Q: What does PET-MAD give for the PdSbTe (100) surface (space group P2_13, #198)?
A: The adsorption energy of intact H2O from a machine-learned potential, with geometries optimized by the same potential is -0.20 eV.

Q: What does r2SCAN+rVV10 give for the Tl2Pb2Te3 (10-1) surface (space group C2/c, #15) (remark: perhaps lowered by a distortion)?
A: The surface energy γ is 0.33 J/m^2.

Task: estimate the r2SCAN result for the CoNi7Si8 (1-10) surface (space group P-1, #2) (spin-unpolarized).
Answer: workfunction 4.55 eV

Q: What does r2SCAN+rVV10 give for Sc2SiTe (space group R-3m, #166)?
A: The magnetic moment is 0.00 Bohr magnetons per atom.

Task: estimate the r2SCAN result for NdIr2Al2 (space group P4/nmm).
Answer: bulk modulus K 146 GPa

Task: estimate the r2SCAN result for Sr2Au3Si (space group Pmm2, #25).
Answer: mean energy for a set of vacant lattice sites 0.86 eV

Task: estimate the r2SCAN+rVV10 result for NaSrBi2 (space group P4/nmm, #129).
Answer: cell volume per atom 33.7 Å^3/atom

Q: What does r2SCAN give for TbCu3Te3 (space group Pnnm)?
A: The formation energy from the elements is -0.64 eV atom⁻¹.

Q: What does DD-RSH-CAM give for Al17O21N3 (space group P1, #1)?
A: The theoretical VBM–CBM gap is 7.53 eV.

Q: What does r2SCAN give for the (021) surface of Zr4SiAs (space group Pmc21)?
A: The surface energy γ is 1.74 J/m^2.

Q: What does r2SCAN+rVV10, against HSE06's band edges give for Hg at the As position (HgAs) in anorpiment (arsenic trisulfide) (space group P-1, #2)?
A: The donor ionization energy ΔED from the conduction band edge is 1.65 eV, the acceptor level position above Ev is 0.98 eV, the deepest defect energy level (above the VBM or below the CBM, whichever is closer) is 0.98 eV, the defect luminescence band maximum is 1.62 eV and the classical capture barrier is 1.23 eV.

Task: estimate the the study of adsorption in HSE06 (starting from r2SCAN+rVV10's structures) result for the AgCuHgSnTe4 (001) surface (space group I-4, #82) (remark: on one of two sides that nearly tie).
Answer: HSE06 adsorption energy of O 1.79 eV and E_ads(O) − E_ads(S) (HSE06) 1.298 eV

Q: What does r2SCAN+rVV10 give for KNaSiF6 (space group Pnma)?
A: The energy separation to the next conduction band at the CBM is 2.10 eV, the minimum splitting between the top two valence bands near the VBM is 0.00 eV, the lowest hole effective mass in any crystal direction is 3.36 mₑ, the depth of the highest opposite-spin valence state below the valence band maximum is 0.00 eV and the splitting between the top two valence bands at the VBM is 0.03 eV.

Q: What does r2SCAN give for epsilon-Hf3N2?
A: The bulk modulus K is 223 GPa.

Task: estimate the HSE06 result for zinc thiogallate (space group P-42m, #111).
Answer: theoretical minimum direct energy gap 3.14 eV, volumetric mass density 3.76 g/cm3 and decomposition energy (negative if stable) 10 meV per atom
In the lab, ZnGa2S4 (defect chalcopyrite, I-4) shows a density of 3.8 g/cm³ (structure assignment uncertain).

Q: What does r2SCAN give for Ac2Ni2Hg (space group Cmmm, #65)?
A: The volumetric mass density is 10.17 g/cm3, the decomposition energy (negative if stable) is -13 meV per atom, the atomization energy per atom is 3.72 eV atom⁻¹ and the total density of states (TDOS) at EF is 0.75 per eV per atom.

Q: What does r2SCAN give for Ca2MgAg3 (space group P2_1/m, #11)?
A: The cell volume per atom is 23.8 Å^3/atom.

Task: estimate the r2SCAN result for HgZn3O4 (space group Pmn21).
Answer: shear modulus of elasticity 29 GPa and Young's modulus 81 GPa

Q: What does r2SCAN+rVV10 give for Ag3AsSe4 (space group Pmn21)?
A: The formation energy from the elements is -0.09 eV atom⁻¹.

Task: estimate the BEEF-vdW, on RPBE's structures result for the Mn2Pd6Cu (301) surface (space group P4_2/mnm, #136).
Answer: OH adsorption energy (BEEF-vdW) 1.21 eV

Q: What does r2SCAN give for wolframite-type gallium tantalate (space group P2/c, #13)?
A: The cell volume per atom is 10.6 Å^3/atom.

Task: estimate the r2SCAN+rVV10 result for the BaNd2ZnO5 (112) surface (space group I4/mcm, #140) (remark: 4f levels left out).
Answer: ionization potential 5.11 eV

Task: estimate the r2SCAN+rVV10 result for the (011) surface of BiTeSe4 (space group P2/m).
Answer: workfunction 5.09 eV

Q: What does r2SCAN give for TmCo6Si4 (space group P-6m2, #187) (remark: 4f moments left out; the magnetic order is undecided)?
A: The magnetic moment is 0.00 Bohr magnetons per atom.

Q: What does r2SCAN give for ScOsP (space group R3)?
A: The cell volume per atom is 14.9 Å^3/atom.

Task: estimate the r2SCAN+rVV10 result for Ba4AsBr5 (space group Immm, #71).
Answer: magnetic moment 0.00 Bohr magnetons per atom

Q: What does r2SCAN give for the SmAg2Si2 (112) surface (space group I4/mmm, #139)?
A: The energy of adsorption of H2O (r²SCAN meta-GGA) is -0.92 eV, the energy of adsorption of NH3 (r²SCAN meta-GGA) is -1.09 eV and the H2O adsorption energy minus NH3 adsorption energy with the r2SCAN meta-GGA functional is 0.165 eV.

Task: estimate the r2SCAN+rVV10 result for the NbNiTe5 (010) surface (space group Cmcm, #63) (spin-unpolarized).
Answer: workfunction 4.90 eV

Q: What does r2SCAN give for a neutral O vacancy in CuNiPdO4 (space group Imma)?
A: The ΔM_tot per vacancy is 0.00 μ_B.

Task: estimate the HSE06 result for SrGeO3 (space group Pm-3m).
Answer: theoretical minimum direct energy gap 2.73 eV and theoretical band-gap energy (incl. SOC) 2.00 eV
In the lab, it shows a smallest direct gap of 3.5 eV (cubic perovskite) and a band gap of 2.7 eV (cubic perovskite).

Task: estimate the r2SCAN result for SrCaTi2O6 (space group Cmcm).
Answer: volumetric mass density 4.59 g/cm3, decomposition energy (negative if stable) 15 meV per atom and atomization energy per atom 6.46 eV atom⁻¹

Task: estimate the HSE06 result for Ca2Al2Sn2O9 (space group Pbcn, #60).
Answer: theoretical minimum direct energy gap 4.84 eV and theoretical band-gap energy (incl. SOC) 4.84 eV